Calculated properties

formula; symmetry; system; functional; remark; result; experiment
Sb₂Te; P4/nmm; -; LDA; -; formation energy from the elements 0.2 eV/atom; -
Hf₂ZrTiO₈ (hafnium zirconium titanium oxide); I4̄2m; -; PBEsol; -; formation energy from the elements -3.5 eV/atom; -
WCTe; Cmc2₁; -; PBE+D3(BJ); -; formation energy from the elements 0.6 eV/atom; -
HfGeSi₂O₈; Immm; in the unit cell of HfSnSi₂O₈; PBEsol+U; -; hole effective mass m_h* harmonically averaged over directions 1.580 m₀; -
β-cristobalite SiO₂; Fd3̄m; -; B3LYP; -; computed lowest direct band-gap energy E_dir 7.297 eV; SiO2 (P42/mnm): optical gap 8.75 eV (single crystal, 290 K, optical absorption threshold)
wurtzite GaP; -; -; PET-OMAD-S (machine-learned potential); -; energy difference ΔE with respect to the zincblende phase 6.24 meV/atom; -
AlGaAsSb; R3m; -; r2SCAN; -; conduction-band effective mass 0.22 m₀; -
A7 Sb; -; +2% (0001) biaxial strain, out-of-plane dimension fixed; LDA; doubtful; N(E) within ~0.2 eV of E_F 0.057 states/eV per atom; -
stannite ZnCu₂GeSe₄; -; (001)-plane biaxial strain: +1%; LDA; -; atomic volume 21 Å³/atom; unstrained ZnCu2GeSe4 (I-42m): volume 21.73 Å³/atom (diffraction)
K₅AgSe₃ (potassium silver selenide); P6̄2m; -; PBEsol; -; lowest q = 0 optical phonon frequency ν_opt (minus sign if imaginary) 24.86 cm⁻¹; -
WO₃ (tungsten oxide); Pm3̄m; (110)-plane biaxial strain: +1.5%; r2SCAN; -; atomic volume 14 Å³/atom; unstrained WO3 (P21/c): volume 13.24 Å³/atom (diffraction)
WGeSi; Cm; under uniaxial strain of -3% in the [010] direction; SevenNet-l3i5 (machine-learned potential); -; atomic volume 14 Å³/atom; -
LiYAgP₂ (lithium yttrium silver phosphide); Pmmm; uniaxial strain ∥ [010]: +2%, transverse dimensions constant; vdW-DF-cx; -; "N(E) within ~0.2 eV of E_F 0.440 states/eV per atom; elastic strain energy 3.267 meV/atom; uniaxial stress (+ tensile, − compressive) 3.034 GPa"; -
PtPI; -; free-standing 2D crystal, +2% equibiaxial in-plane strain; PBE; doubtful; ionization energy 4.4 eV; -
FePt₃ intermetallic; P4/mmm; (001)-plane biaxial strain: +2.25%; PBEsol; -; computed band gap 0.0 eV; -
PtCoB2; P21/m; -; PBEsol; -; N(E) within ~0.2 eV of E_F 0.505 states/eV per atom; -
VSe₂O₆; P2₁/c; -; r2SCAN; -; net spin moment 0.1 μB/atom; -
MoAg; Cmmm; +0.8% biaxial strain in the (001) plane; PET-OMat-S (machine-learned potential); -; "elastic strain energy 1.850 meV/atom; avg. in-plane stress (+ = tension) 2.188 GPa"; -
CsCl-type RhSc; -; -; r2SCAN; -; "longitudinal acoustic velocity (polycrystalline average) 5.545 km/s; transverse elastic wave velocity in the polycrystal 2.805 km/s; Debye temperature (elastic) 367.5 K"; Debye temperature 409 K (CsCl type, calorimetric, extrapolated to 0 K)
Mg₂CdZnO₄ (magnesium cadmium zinc oxide); Pmm2; -; PBE0; -; computed band gap 3.6 eV; -
Rb₃Cl₂Br; P6̄m2; -; PBE; without LO-TO splitting; maximum zone-center phonon frequency (no LO-TO splitting) 149 cm⁻¹; -
ZrSnSi2O8; Immm; -4.5% biaxial strain in the (001) plane, other dimensions held; PBEsol; -; "hole effective mass m_h* harmonically averaged over directions 1.553 m₀; elastic strain energy 110.2 meV/atom; avg. in-plane stress (+ = tension) -42.67 GPa"; -
TiVMoN3; P3m1; at 3 GPa; PBEsol; -; computed band gap 0.0 eV; -
TaVO₅ (tantalum vanadium oxide); Pm; -; PBE; -; "a-axis lattice constant 3.838 angstrom; b lattice parameter 3.678 angstrom; lattice constant c 6.582 angstrom; mass density 5.736 g/cm³; ⟨d_NN⟩ 1.828 angstrom; cell angle beta (conventional cell) 103.7 deg"; -
MgZn₂O₃ (magnesium zinc oxide); Cm; 44% unlike-species pairs, Cm ordering; MACE-MPA-0 (machine-learned potential); -; atomic volume 12 Å³/atom; -
LaYPt₄Ga₄ intermetallic; P4mm; -; PET-OMat-S (machine-learned potential); -; atomic volume 19 Å³/atom; -
2H-SnS₂; -; (0001)-plane biaxial strain: -2.4%; LDA (VWN)+SOC; -; computed lowest direct band-gap energy E_dir 1.685 eV; unstrained SnS2 (P-3m1): smallest direct gap 2.88 eV (optical measurement)
Al6N5P; P3m1; +1% biaxial strain in the (0001) plane; r2SCAN; -; atomic volume 12 Å³/atom; -
HfSSe; P3m1; +2.25% [11̄00]/[0001] shear strain; PBE+D3(BJ); -; computed lowest direct band-gap energy E_dir 1.539 eV; -
Co₂PtPd intermetallic; Cmmm; under uniaxial strain of +2% in the [001] direction; PET-OMat-S (machine-learned potential); -; atomic volume 13 Å³/atom; -
Ta₂O₅ (tantalum oxide); Pmm2; -; PBEsol; -; formation energy from the elements -2.9 eV/atom; Ta2O5 (phase not stated): formation enthalpy -2100 kJ/mol (298 K)
PbFCl-type SrFCl; -; -; HSEsol; -; computed lowest direct band-gap energy E_dir 7.212 eV; -